Simulation summary

BiOBr, atomically thin sheet / DFT (PBEsol) / a-axis lattice constant 3.891 angstrom / thickness between the outermost atoms 5.661 angstrom
orthorhombic TiSi [Cmmm] / r2SCAN meta-GGA / a-axis lattice constant 3.636 angstrom / lattice constant b 4.179 angstrom / lattice parameter c 3.798 angstrom
Pb6Zn2S3Se5 [Pm] / r2SCAN meta-GGA / a-axis lattice constant 7.235 angstrom / lattice constant b 4.176 angstrom / lattice parameter c 14.75 angstrom
CdPSe3 [R-3] / r2SCAN+D3(BJ) / a-axis lattice constant 6.516 angstrom / lattice parameter c 20.19 angstrom / mass density 5.104 g/cm3 / mean nearest-neighbor separation 2.315 angstrom / avg. distance from P to its 4 NNs 2.208 angstrom; vs experimental value: a = 6.49 Å (rhombohedral), density = 5.2 g/cm³ (rhombohedral, calculated from X-ray cell)
CdZnTe2 [I-42d] / DFT (PBEsol) / a-axis lattice constant 6.301 angstrom / lattice parameter c 12.49 angstrom / mass density 5.802 g/cm3 / mean nearest-neighbor separation 2.679 angstrom / minimum atomic pair distance r_min 2.636 angstrom
RhCuAl4 [I422] / DFT (PBE) / a-axis lattice constant 6.030 angstrom / lattice parameter c 5.051 angstrom / mass density 4.962 g/cm3 / mean nearest-neighbor separation 2.565 angstrom / minimum atomic pair distance r_min 2.526 angstrom
β-TaNO [P21/c], C substituting for N, 1 in 8 / DFT (PBEsol) / a-axis lattice constant 4.968 angstrom / lattice constant b 5.059 angstrom / lattice parameter c 5.163 angstrom / average bond length at the dopant site (4 nearest neighbors) 2.133 angstrom / relative change in volume per atom 0.596 %
tetragonal Ni6CoMn [P4/mmm] / DFT (PBE) / a-axis lattice constant 3.542 angstrom / lattice parameter c 7.121 angstrom / mass density 8.665 g/cm3 / mean nearest-neighbor separation 2.487 angstrom / avg. distance from Co to its 12 NNs 2.489 angstrom
PdNiGeSi [Pmn21], Ga substituting for Si, 1 in 8 / DFT (PBE) / a-axis lattice constant 3.453 angstrom / lattice constant b 5.561 angstrom / lattice parameter c 6.057 angstrom / average bond length at the dopant site (8 nearest neighbors) 2.614 angstrom / relative change in volume per atom 0.502 %
tetragonal MoB / DFT (PBEsol) / a-axis lattice constant 3.101 angstrom / lattice parameter c 16.87 angstrom / mass density 8.742 g/cm3 / mean nearest-neighbor separation 2.082 angstrom / minimum atomic pair distance r_min 1.862 angstrom; vs experimental value: a = 3.105, c = 16.97 Å (diffraction), density = 8.77 g/cm³ (α, tetragonal, theoretical density)
TiNbSi4 [F222] / DFT-LDA / a-axis lattice constant 4.749 angstrom / lattice constant b 8.198 angstrom / lattice parameter c 8.528 angstrom
CsRb4Ca2As3 [I4/mmm] / DFT (PBE) / a-axis lattice constant 5.454 angstrom / lattice parameter c 25.48 angstrom
cubic Ca6N2SbAs [Fm-3m] / DFT (PBE) / a-axis lattice constant 9.633 angstrom
trigonal GeSiCSn [P3m1], Sb dopant on a Sn site (SbSn), on 1 of 9 sublattice sites / DFT (PBEsol) / a-axis lattice constant 3.718 angstrom / lattice parameter c 6.160 angstrom / average bond length at the dopant site (3 nearest neighbors) 2.267 angstrom / relative change in volume per atom 0.607 %
trigonal ordered Sn0.5Ge0.25Si0.25 [P3m1] / DFT (PBEsol) / a-axis lattice constant 4.271 angstrom / lattice parameter c 14.00 angstrom
hexagonal VMoS4 [P-6m2], As dopant on a S site (As_{S}) (next to 3 V), doped with 6.25% arsenic / PBE+D3(BJ) / a-axis lattice constant 3.147 angstrom / lattice parameter c 11.78 angstrom / average bond length at the dopant site (3 nearest neighbors) 2.502 angstrom / relative change in volume per atom -0.108 %